Simulation summary

Crystal, Space group, Case, Method, Remark, Calculated E_gap [eV], observed
IrPt₂, #164, "(10-10) face, 16.7 Å film", hybrid DFT (HSE06), -, 0.0, -
BiScTe3, R3m, "sheet, 2 layers", HSE06+D3, doubtful, 0.4, -
Ca2YAu3, Cmmm, -, v2-sregTM, -, 0.0, -
ilmenite-type magnesium metagermanate, #148, -, SCAN, -, 4.8, "MgGeO3 (Pbca): optical gap 5.68 eV (polycrystal, 295 K, diffuse reflectance)"
Cl₂Cs₂F₄Pt, #139, -, N12, -, 2.2, -
Pb₂S₂SnTe, #164, "(10-10) face, 7.4 Å film", DFT (r2SCAN), -, 1.5, -
LiRhSnZr, #216, "(110) face, 4.5 Å film", DFT-PBEsol, doubtful: the gap is so narrow that the bands may be crossed or inverted, 0.1, -
Pb₇RuSn, #174, -, HISS, -, 0.0, -
NbPd₄Pt, #65, -, r²SCAN+rVV10+SOC, -, 0.0, -
BaHgKSb, #216, "(110) face, 8.7 Å film", N12-SX, -, 0.8, -
CuPtSc, #107, "(100) face, 8.4 Å film", hybrid DFT (HSE06), -, 0.0, -
InPdU, #189, "(10-10) face, 12.4 Å film", DFT-PBEsol, -, 0.0, "bulk InPdU (P-62m): band gap 0 eV (a metal, no gap)"
scandium(III) sulfide, #70, "(100) face, 3.7 Å film", hybrid DFT (HSE06), -, 2.9, bulk Sc2S3 (Fddd): band gap 2.8 eV
Tl₃Yb, -, "(111)-cut slab, about 8 Å thick, with Pt for the outermost Tl", hybrid DFT (HSE06), 4f levels left out, 0.0, -
Fe₂Ni₃Pt₂, #12, -, PBEsol+DMFT, -, 0.0, -
AsGa₃In₂Sb₄, #160, "(11-20) face, 6.6 Å film", HSEsol, -, 0.6, -